Simulation summary

Formula & Space group & System & observed & Method & Remark & Result \\
\hline
Cu$_2$S(100) slab & Pn$\bar{3}$m, No. 224 & - & - & r²SCAN+rVV10 & perhaps lowered by a distortion & surface energy 0.37 J/m² \\
Ag$_2$Bi$_4$O$_{10}$W(210) slab & Pc, No. 7 & - & - & r²SCAN+rVV10 & - & surface energy 0.83 J/m² \\
O$_4$SnZr & Pmmm, No. 47 & - & - & DFT (r2SCAN) & - & energy above competing phases 40 meV/atom \\
CoCr$_3$O$_{12}$Rh & P$\bar{1}$, No. 2 & - & - & r²SCAN+U & - & density 3.41 g/cm³; energy above competing phases 42 meV/atom \\
AsO$_6$SbTl & P312, No. 149 & - & - & r²SCAN+rVV10 & - & volume 13.0 Å³ per atom \\
perovskite CrHoO$_3$ & - & - & band gap = 3.26 eV (orthorhombic GdFeO3-type perovskite, powder, 300 K, UV-Vis-NIR absorption) & r²SCAN+U & 4f levels left out & calculated least direct gap 3.07 eV \\
Cs$_4$NiO$_6$V & P$\bar{1}$, No. 2 & - & - & r²SCAN+U & - & density 4.24 g/cm³; energy above competing phases 73 meV/atom \\
ordered Ga$_{0.2}$Al$_{0.8}$As & I$\bar{4}$m2, No. 119 & temperature: 300 & - & Boltzmann equation in PET-MAD, on a structure that the potential relaxed and DFT didn't & - & share of the lattice thermal conductivity that is tunnelling between modes at 300 K by the Boltzmann equation in a learned potential 0.00 %; share of the heat-carrying phonons' scattering that is by four-phonon collisions at 300 K by the Boltzmann equation in a learned potential 13.0 %; free path beyond which half of the heat is carried at 300 K by the Boltzmann equation in a learned potential 230.8 nm; lattice thermal conductivity along a at 300 K by the Boltzmann equation in a learned potential 46.77 W/(m K); lattice thermal conductivity along b at 300 K by the Boltzmann equation in a learned potential 46.77 W/(m K); lattice thermal conductivity along c at 300 K by the Boltzmann equation in a learned potential 33.45 W/(m K) \\
KPo4Te3 & R-3m & - & - & DFT (r2SCAN) & - & ratio of the second-greatest to the greatest of the three principal plasma energies 1; share of sunlight that a flat surface absorbs 22 %; transmittance of daylight through a film 10 nm thick 11 %; plasmonic quality −ε1/ε2 at 633 nm 0.85; reflectance at 633 nm 81 %; contrast of the reflectance between polarisations at 633 nm 4 points \\
Zr5Ge3 & P63/mcm & (10-12) surface & - & DFT (r2SCAN) & - & work function 3.82 eV \\
Ru$_2$SbSc & Fm$\bar{3}$m, No. 225 & gap: HSE06, wavelength: 365, period: 100, width: 30, height: 150 & - & PBEsol, with independent particles & - & film's refractive index n at 365 nm 3.13; film's extinction coefficient k at 365 nm 2.33 \\
AlGa$_2$Ni$_3$ & P$\bar{6}$m2, No. 187 & spin-orbit: if heavy & - & DFT (r2SCAN) & - & resistivity at 300 K of a square wire 8 nm wide in r2SCAN, with any correction for spin-orbit coupling 6.2 μΩ cm \\